With hybrid DFT (HSE06), we obtain for NbSe2Cl2 (C2/m, No. 12) a calculated least direct gap of 1.67 eV.
Calculations on α-TaO(PO4) with hybrid DFT (HSE06) yield a calculated least direct gap of 5.98 eV.
Calculations on Cs2RbYCl6 (Fm-3m) with hybrid DFT (HSE06) yield a calculated least direct gap of 6.42 eV.
Calculations on Th(CN2)2 (P4/mmm, No. 123) with hybrid DFT (HSE06) yield a calculated least direct gap of 1.80 eV.
Calculations on K2CoCuH6 (I4/mmm, No. 139) with hybrid DFT (HSE06) yield a calculated least direct gap of 2.88 eV.
Calculations on GeBr2 (Pnnm) with optB86b-vdW yield a calculated least direct gap of 1.76 eV.
Calculations on ordered TeBr0.5Cl0.5 (C2/m, No. 12) with HSE06+D3 yield a calculated least direct gap of 1.56 eV and a density of 5.05 g/cm³.
With hybrid DFT (HSE06), we obtain for Cs2LiGaF6 (P-3m1, No. 164) a calculated least direct gap of 8.81 eV.
With hybrid DFT (HSE06), we obtain for Rb2Br3ClF2 (I4mm, No. 107) a calculated least direct gap of 3.22 eV.
With hybrid DFT (HSE06), we obtain for NaAg3Br4 (Pm-3m) a calculated least direct gap of 3.88 eV.
With hybrid DFT (HSE06), we obtain for K2AuNbO4 (Amm2, No. 38) a calculated least direct gap of 3.35 eV and a calculated band gap with spin-orbit coupling of 2.91 eV.
Calculations on PrBiO3 (Pnma) with hybrid DFT (HSE06) (remark: 4f levels left out) yield a calculated least direct gap of 2.26 eV.
Calculations on SrCu2Te2 (Pnma) with DFT (r2SCAN) yield a calculated least direct gap of 1.14 eV.
With hybrid DFT (HSE06), we obtain for TiAs2O7 (C2/c, No. 15) a calculated least direct gap of 4.81 eV.
With hybrid DFT (HSE06), we obtain for BaSi2B2O8 (P321, No. 150) a calculated least direct gap of 7.20 eV.
Calculations on ilmenite-type NiMnO3 (R-3, No. 148) with r²SCAN+U yield a calculated least direct gap of 2.44 eV. Measurements on NiMnO3 (rhombohedral, R-3) find a band gap of 2.2 eV (nanostructure, UV-visible absorption).